[r2SCAN] BiInO3 (Pna21): shear modulus = 48 GPa, Young's modulus = 125 GPa
[r2SCAN] ordered Ba0.6Ca0.4O (R-3m, no. 166): energy of formation = -2.85 eV/atom
[r2SCAN] LiCoMn2S4 (I-42m, no. 121): energy of formation = -0.96 eV/atom
[r2SCAN] LaYCo2C2 (P42/mcm, no. 132): net moment = 0.00 μB/atom
[r2SCAN] ScHf2N (P2/m): net moment = 0.00 μB/atom
[HSE06] phosphonium bromide (P4/nmm, no. 129): calculated least direct gap = 5.42 eV
[r²SCAN+U] Mn3PdF8 (P2, no. 3): density = 4.45 g/cm³, energy above competing phases = 22 meV/atom
[HSEsol] Cu2ZnMn(AsO4)2 (C2/m, no. 12): calculated band gap = 1.72 eV
[r2SCAN] Ta2Zn4N (P3): volume = 14.2 Å³/atom
[r2SCAN] cubic perovskite BaRuO3 (Pm-3m): net moment = 0.44 μB/atom; vs observed: saturation moment per atom 0.16 μB (3C cubic perovskite)
[r2SCAN] Ta2VFe2CoSb3 (P3m1, no. 156) (remark: the magnetic order is undecided): largest atomic moment = 1.52 μB, magnetisation = 0.08 T, size of the spin polarisation at Fermi level = 100 %
[r²SCAN+U] O3-type Na3BiNi2O6: largest atomic moment = 1.70 μB, magnetisation = 0.00 T, lead of parallel spins over the best other order = -1 meV per magnetic atom; vs observed: ordered moment 2.16 μB (for Ni, 2 K, saturation magnetisation per Ni above 8.3 T)
[r²SCAN+rVV10] niobia (C2/c, no. 15): density = 6.42 g/cm³, cohesive energy = 6.87 eV/atom; vs observed: Nb2O5 (phase not stated): density 4.47 g/cm³ (given as specific gravity), cohesive energy 6.85 eV per atom (atomization enthalpy at 298 K, from measured heats, thermochemical cycle)
[r²SCAN+rVV10] zinc-blende lithium iodide: density = 3.47 g/cm³, energy above competing phases = -936 meV/atom, cohesive energy = 2.90 eV/atom; vs observed: LiI (Fm-3m): density 4.08 g/cm³ (theoretical density), cohesive energy 128 kcal/mol (six-coordinate structure)
[r2SCAN] VPdAs (P-62m, no. 189): density = 8.26 g/cm³, energy above competing phases = 62 meV/atom, cohesive energy = 4.33 eV/atom, states at Fermi level = 0.60 per eV per atom
[the RPA on formation and cohesion (on r²SCAN's orbitals)] MoRu3P2 (Pmc21): cohesive energy by the RPA = 5.96 eV per atom, formation energy by the RPA = -0.50 eV per atom
[r²SCAN+U] FeRhO3 (P63/mmc, no. 194) (remark: the magnetic order is undecided): largest atomic moment = 3.76 μB, magnetisation = 0.36 T, lead of parallel spins over the best other order = -262.5 meV per magnetic atom
[PET-MAD, harmonic, on a structure that the potential relaxed and DFT didn't] WSi2O7 (C2, no. 5): lowest optical phonon at Γ (negative if imaginary) by a learned potential = 28 cm⁻¹, highest phonon at Γ without the LO shift by a learned potential = 1183 cm⁻¹, lowest phonon among the waves that double the cell (negative if imaginary) by a learned potential = 12 cm⁻¹, most imaginary phonon (negative, or 0 if there is none) by a learned potential = 0 cm⁻¹, top of the phonon spectrum by a learned potential = 1184 cm⁻¹, mean phonon frequency by a learned potential = 476 cm⁻¹
[r2SCAN] LiSi3N4 (Cmc21, no. 36): bulk modulus = 163 GPa
[r²SCAN+U] Ca2Cu3Mn3Tc8O24 (Pmmm, no. 47) (remark: the magnetic order is undecided): largest atomic moment = 4.09 μB, magnetisation = 0.11 T, lead of parallel spins over the best other order = -183 meV per magnetic atom
[LDA against the same structure relaxed again] calcium sulphate (P-6, no. 174), compare: structure: energy in LDA above the lower structure in its try's report = 454 meV per atom
[r2SCAN] SrScO (P2/m, no. 10), nonmagnetic calculation: volume = 26.7 Å³/atom
[r2SCAN] MgB12H10 (Imma): calculated band gap = 4.77 eV
[r2SCAN] LuAl3O6 (Pna21): energy of formation = -3.43 eV/atom